Computed values

Within LC-ωPBE, K2ZnSn2Se6 (P4/ncc) (r2SCAN+rVV10 optimized structure) is found to have a computed energy gap of 7.26 eV. Measurements on K2ZnSn2Se6 (tetragonal) find a band gap of 1.71 eV. monoclinic EuPO4 was studied in optB86b-vdW, where its computed energy gap equals 0.00 eV. Within HSEsol, rhombohedral BiI3 is found to have a computed energy gap of 3.11 eV. Experimentally, it has an optical gap of 2.06 eV (the lowest bright exciton, at 50 K, by optical reflectance, on a single crystal). spinel ZnGa2O4 was studied in BLYP, where its computed energy gap equals 2.22 eV. CeWO4Cl (Pc) was studied in B3LYP, where its computed energy gap equals 3.42 eV. alpha-Bi2O3 (P21/c) was studied in HSE, where its computed energy gap equals 3.56 eV. When it is measured, the band gap is 2.8 eV (approximate). Cs2Hg3I8 (Cm) was studied in rVV10, where its computed energy gap equals 1.32 eV. Within PBE0, BaLa2In2S7 (Pbam) (r2SCAN-optimized structure) is found to have a computed energy gap of 2.91 eV.